Computed values

formula	space group	case	method	remark	computed electronic band gap [eV]	experimental value
TaRu2Ti	Fm-3m	-	PBEsol+DMFT	-	0.00	-
SrCaZnBi2	Cmc21	-	HISS	-	0.57	-
BaAgInGa2	Imm2	-	HSE06	-	0.00	-
ordered Ta1.5Nb2.5Au	Amm2	-	AM05	-	0.00	-
SrRuCdH6	Cm	-	DD-PBE0	-	4.00	-
ordered Ga0.75Al0.25P	P-4m2	(001) plane strained biaxially by +1.5%, remaining dimensions unchanged	LAK	-	2.20	-
β-Cu2HgI4	I-42m	-	GFN1-xTB (tight binding)	-	2.87	Cu2HgI4 (I-42m): band gap 1.96 eV (film, optical measurement)
zirconium germanate	Cmmm	-2.25% uniaxial deformation along [100]	DD-r2SCANH	-	3.89	-
SrZrAsPO8	Cm	-	r²SCAN	-	4.46	-
Mo3Ru2Cu	P4/mmm	-	HSE06	-	0.00	-
Sc3HfSn2C2	P3m1	-	mBEEF	-	0.00	-
Ti2ZrNi	P4/mmm	fixed Ti2NbNi cell	GGA-PBEsol	-	0.00	-
MnNi3Ga2	P-3m1	under biaxial strain of +1.5% in the (0001) plane	HSEsol	-	0.00	-
ZrSHCl	R3m	+2.4% strain along the [1-100] axis, no transverse cell relaxation	DD-r2SCANH	-	3.27	-
BaCd2Sb2	Fmmm	-	LDA	-	0.00	-
LaRuRhP2	I-4m2	-	HSE03	-	0.00	-
Ni2BiPO7	Cm	fixed Ni2VPO7 cell	GGA-PBEsol	-	0.00	-
digallium tritelluride	Cm	-	evGW0@r2SCAN	-	1.12	Ga2Te3 (sphalerite type, F-43m): band gap 1.1 eV
ordered In0.25Ga0.75P	Amm2	-	r2SCAN0	-	2.92	-
zinc orthotitanate	Imma	-	GGA-PBEsol	-	1.42	Zn2TiO4 (cubic inverse spinel, Fd-3m): optical gap 3.56 eV (direct Tauc plot, phase assigned within multiphase powder, diffuse reflectance Tauc plot)
RbZnSb	P63/mmc	-	HSE06	-	1.21	-
scandium(III) selenide	Pnma	under biaxial strain of +4.5% in the (001) plane	HSE06	-	1.00	unstrained Sc2Se3 (Fddd): band gap 2.13 eV
ZrTiAu	Imma	-	HISS	-	0.00	-
FeGa2	Pmmm	-	HSE06	-	0.00	-
ordered PbS0.5Se0.5	R-3m	-	HSE06	-	0.85	PbS0.5Se0.5 (alloy, Fm-3m): band gap 0.33 eV (300 K)
ordered Mg0.25Cd0.25Hg0.5Se	I-42m	-	PBE0	-	1.70	-
MgInBi	F-43m	-	mBJ	-	0.16	-
NbWMo2	Imm2	-	WC	-	0.00	-
CsZn4BiAs2	P4/mmm	at 2 GPa	HSE06	doubtful	0.24	-
ordered Hg0.5Mg0.5Se0.75Te0.25	P-4m2	under biaxial strain of -1.6% in the (100) plane	HSE06	-	0.95	-
Ag3HF2	P-3m1	on the lattice of Na3HF2	GGA-PBEsol	-	0.00	-
8H-silicon carbide	-	under 6 GPa pressure	HSE06	-	2.65	SiC (8H, P63mc) at ambient pressure: band gap 2.86 eV (indirect, exciton gap)